First-principles data

trigonal Sr₂BaO₃ in P3̄m1, uniaxially strained by -2% along [0001]
functional: GW (G₀W₀@PBE)
computed E_g: 4.19 eV

monoclinic BiSnCuAu in P2/m, uniaxially strained by -0.8% along [010]
functional: GGA-PBE
cell parameter a: 5.361 Å
unit-cell edge length b: 4.411 Å
c lattice constant: 7.739 Å
ρ: 10.68 g/cc
mean distance to the closest neighbouring atom: 2.759 Å
smallest first-neighbour distance of gold: 2.680 Å

TaFeSb in F-43m, on the lattice of VFeSb
functional: GGA-PBE
lowest zone-center optical phonon frequency (negative if imaginary): 205.4 1/cm

monoclinic GaYInScN₄ in P2/m, uniaxially strained by -1.6% along [100]
functional: WC
computed min. direct gap: 0.197 eV

FeB-type titanium monosilicide in Pnma, (001)-plane biaxial strain: -2.25%
functional: PET-OMat-S (machine-learned potential)
atomic volume: 14.5 A^3/atom

monoclinic Al₂LaRbAs₂ in Pm
functional: GGA-PBE
formation energy from the elements: -0.49 eV/atom

In3V3N8 in Pm, +3.6% biaxial strain in the (001) plane, other dimensions held
functional: PET-OMAD-S (machine-learned potential)
elastic strain energy: 32.12 meV atom⁻¹
mean biaxial stress (tension positive): 9.219 GPa

tetragonal NiCoFe₂ in P4/mmm, uniaxially strained by -0.75% along [100]
functional: GGA-PBEsol
atomic volume: 10.8 A^3/atom

CsCl-type caesium bromide
functional: GGA-PBE
atomic volume: 42.4 A^3/atom

Ti3Mo2Cu5 in P3m1
functional: GGA-PBEsol
electronic DOS in a window of about ±0.2 eV centered on the Fermi energy: 0.959 states/eV per atom

HfSi5N8 in Pm
functional: GGA-PBEsol
ρ: 4.475 g/cc
mean distance to the closest neighbouring atom: 1.752 Å
cell parameter a: 7.773 Å
unit-cell edge length b: 2.986 Å
c lattice constant: 7.806 Å
lattice parameter β (conventional cell): 118.0 degrees

Mg3Sb2 in P-3m1, on the lattice of Mg3Bi2
functional: GGA-PBEsol
computed E_g: 0.00 eV
expt.: unstrained Mg3Sb2 (α, P-3m1): band gap 0.82 eV (298 K)

tetragonal Ti₂CaBaO₆ in P4/mmm
functional: r²SCAN
computed E_g: 2.24 eV

CuAu-ordered GaInSb₂
functional: PW91
atomic volume: 32.8 A^3/atom

B-tantalum(V) oxide
functional: GGA-PBE
ρ: 8.449 g/cc
unit-cell edge length b: 4.929 Å
c lattice constant: 5.593 Å
lattice parameter β (conventional cell): 103.2 degrees
average nearest-neighbor distance at the 6-coordinate Ta site: 2.018 Å
expt.: a = 12.785, b = 4.854, c = 5.528 Å (X-ray powder diffraction, on the paper's own axes); Ta2O5 (rhombic): density 8.2 g/cm³

trigonal Cd₄SSeTe₂ in P3m1, P3m1 chemical order, 30% hetero-pairs
functional: HSE06
computed E_g: 0.91 eV

trigonal MgCd₃Se₃Te in P3m1
functional: GGA-PBEsol
harmonic average of the effective mass of holes over crystal directions: 0.298 m_e

tetragonal In₂CuPS₂ in I4̄m2
functional: PBE+D3(BJ)
remark: doubtful: differences from other cells or methods may come from unequal k-meshes, smearings or other settings
lowest zone-center optical phonon frequency (negative if imaginary): 54.89 1/cm

trigonal Ga₃In₂YSc₃As₉ in P31m
functional: vdW-DF
remark: doubtful: it includes the strain energy of another functional's geometry
formation energy from the elements: -0.47 eV/atom

diamond cubic elemental silicon
functional: GGA-PBE
computed min. direct gap: 2.557 eV
expt.: smallest direct gap 3.5 eV (approximate value)

InGa6Sb7 in R3m, +1% uniaxial strain along [11-20]
functional: PET-OMAD-S (machine-learned potential)
atomic volume: 29.5 A^3/atom

1T-vanadium(IV) sulfide, lattice parameters set to TiS₂ values
functional: rev-vdW-DF2
stiffness matrix element C12: 0.07 GPa
stiffness matrix element C13: 7.45 GPa
stiffness matrix element C33: 24.93 GPa
stiffness matrix element C44: 15.96 GPa
maximum site-projected spin moment: 1.022 Bohr magnetons
isotropic Poisson ratio (VRH): 0.108

tetragonal GaMn₆Ge in P4/mmm
functional: PET-OMat-S (machine-learned potential)
formation energy from the elements: -0.10 eV/atom

1T-hafnium(IV) sulfide in P3̄m1, (0001)-plane biaxial strain: +3%
functional: optB88-vdW
elastic strain energy: 20.01 meV atom⁻¹
mean biaxial stress (tension positive): 4.581 GPa

Bi2Sb2SeTe2S3, sheet
functional: RPBE
conduction band minimum below the vacuum level: 4.79 eV

Ta2NbVO10 in Pm
functional: GGA-PBE
formation energy from the elements: -2.66 eV/atom

quartz-type boron arsenate in P3₁21
functional: r²SCAN
atomic volume: 10.4 A^3/atom
expt.: volume 10.25 Å³/atom (diffraction)

monoclinic Pt₃IrGe₂Si₂ in Pm
functional: GGA-PBE
cell parameter a: 5.643 Å
unit-cell edge length b: 3.665 Å
c lattice constant: 6.112 Å
ρ: 12.86 g/cc
mean distance to the closest neighbouring atom: 2.458 Å
lattice parameter β (conventional cell): 90.22 degrees

tetragonal B₃P₂As in I4̄m2, uniaxially strained by +1% along [100], zero transverse strain
functional: r2SCAN+D3(BJ)
harmonic average of the effective mass of holes over crystal directions: 0.251 m_e
elastic strain energy: 1.286 meV atom⁻¹
uniaxial stress (+ tensile, − compressive): 3.851 GPa

monoclinic Nb₂ZrHfN₄ in P2/m, (001)-plane biaxial strain: -0.8%
functional: GGA-PBE
electronic DOS in a window of about ±0.2 eV centered on the Fermi energy: 0.342 states/eV per atom

cubic InCuCs₂I₆ in Fm3̄m
functional: HSE06
computed E_g: 0.00 eV

trigonal InBN₂ in P3m1
functional: PET-OMat-S (machine-learned potential)
atomic volume: 10.8 A^3/atom